Simulation summary

HfTeH$_2$ [R3m], (11$\bar{2}$0) surface plane, 8.9 Å film / DFT-PBEsol / conduction band minimum below the vacuum level: 3.88 eV
CaPS$_3$, neutral S-on-P antisite defect in a sheet, 40-atom cell / DFT-HSE06 (remark: doubtful) / conduction band minimum below the vacuum level: 4.37 eV
Zr2S3Se [Pmn21], sheet, 4 layers / mBEEF (remark: doubtful) / conduction band minimum below the vacuum level: 5.54 eV
Rb2SiH5F [I4mm], (100) surface, 11.4 Å film / DFT-PBEsol / conduction band minimum below the vacuum level: 1.71 eV
PbS$_2$ (lead(IV) sulfide), (010) thin film, about 10 Å thick / rMS-RPBEl / conduction band minimum below the vacuum level: 3.15 eV
SiS$_2$ (silicon disulfide), (010) thin film, about 12 Å thick, with O for the outermost S / DFT-PBEsol / conduction band minimum below the vacuum level: 3.93 eV
ZnInPS [R3m], (11$\bar{2}$0) surface plane, 4.0 Å film / DFT (LDA) / conduction band minimum below the vacuum level: 3.70 eV
Cs$_2$Te$_3$ [Immm], (100) surface plane, 8.8 Å film / HSEsol / conduction band minimum below the vacuum level: 2.57 eV
K2CdGeO4 [I-4], (100) surface, 11.8 Å film / HISS / conduction band minimum below the vacuum level: 2.77 eV
BaTeO$_4$ (barium tellurate) [P2$_1$/c], (001) surface plane, 13.5 Å film / sX-LDA / conduction band minimum below the vacuum level: 2.62 eV
Al2NP [Cm], (010) surface, 5.2 Å film / DFT-r2SCAN / conduction band minimum below the vacuum level: 4.15 eV
Hf$_2$Zr$_2$S$_7$Se [Cm], freestanding sheet, 1 layer / rev-vdW-DF2 / conduction band minimum below the vacuum level: 5.39 eV
ScNbO$_4$ (scandium niobate) [C2/c], (110) surface plane, 9.0 Å film / DFT-PBEsol / conduction band minimum below the vacuum level: 3.02 eV
Ga$_3$AlP$_2$Sb$_2$ [R3m], (11$\bar{2}$0) surface plane, 10.2 Å film / DFT-PBEsol / conduction band minimum below the vacuum level: 4.37 eV
RbHS (rubidium hydrosulfide) [Cmcm], (100) surface plane, 9.8 Å film / DFT-r2SCAN / conduction band minimum below the vacuum level: 1.00 eV
BiSeI (bismuth selenoiodide) [Pnma], (010) surface plane, 6.3 Å film / r2SCAN+D3(BJ) / conduction band minimum below the vacuum level: 4.12 eV; vs measured: BiSeI (Pnma): electron affinity = 4.1 eV (film, UPS ionisation energy minus the measured optical gap)
B$_4$CO$_4$ [I$\bar{4}$], (110) surface plane, 8.1 Å film / MVS / conduction band minimum below the vacuum level: 2.43 eV
CdO [P63/mmc], (0001) surface, 11.8 Å film / TASK / conduction band minimum below the vacuum level: 3.48 eV
AuSnSbTe$_3$ [P2$_1$/m], (010) surface plane, 6.4 Å film / DFT-PBEsol / conduction band minimum below the vacuum level: 4.22 eV
BaSrCrO$_4$ [P2$_1$/m], (110) surface plane, 8.0 Å film / DFT-r2SCAN / conduction band minimum below the vacuum level: 1.26 eV
KSnFBr$_2$ [P2$_1$/m], freestanding sheet, 2 layers / r2SCAN+D3(BJ) / conduction band minimum below the vacuum level: 2.68 eV
MgZn$_2$Se$_2$Te [Imm2], (100) surface plane, 8.3 Å film / DFT (LDA) / conduction band minimum below the vacuum level: 3.75 eV
CdSn$_2$O$_2$Br$_2$, N replacing O in a sheet, 10% N / HSE12s / conduction band minimum below the vacuum level: 5.39 eV
WVO$_4$ [Pbcn], (010) surface plane, 11.0 Å film / DFT-HSE06 (remark: not the ground state) / conduction band minimum below the vacuum level: 4.72 eV
SrAlSiH [P3m1], (11$\bar{2}$0) surface plane, 16.8 Å film / DFT-PBEsol / conduction band minimum below the vacuum level: 3.57 eV
Mg$_2$MnGaN$_4$ [Pmn2$_1$], (110) surface plane, 8.5 Å film / MS1 / conduction band minimum below the vacuum level: 2.81 eV
Na$_2$ZnSiSe$_4$ [I$\bar{4}$], (100) surface plane, 10.0 Å film / DFT (LDA) / conduction band minimum below the vacuum level: 3.60 eV
ScAl5N6 [P31m], (10-10) surface, 9.6 Å film / DFT-r2SCAN / conduction band minimum below the vacuum level: 2.66 eV
BaPdTe [I4$_1$md], (110) surface plane, 11.4 Å film / BEEF-vdW / conduction band minimum below the vacuum level: 3.17 eV
Na4AgCl5 [R-3m], (11-20) surface, 7.9 Å film / DFT-PBEsol / conduction band minimum below the vacuum level: 2.58 eV
CoSeBr [C2/m], freestanding sheet, 2 layers / r2SCAN+rVV10 / conduction band minimum below the vacuum level: 4.70 eV
NaLiZnTe$_2$ [P3m1], (11$\bar{2}$0) surface plane, 6.6 Å film / r2SCAN+SOC / conduction band minimum below the vacuum level: 2.96 eV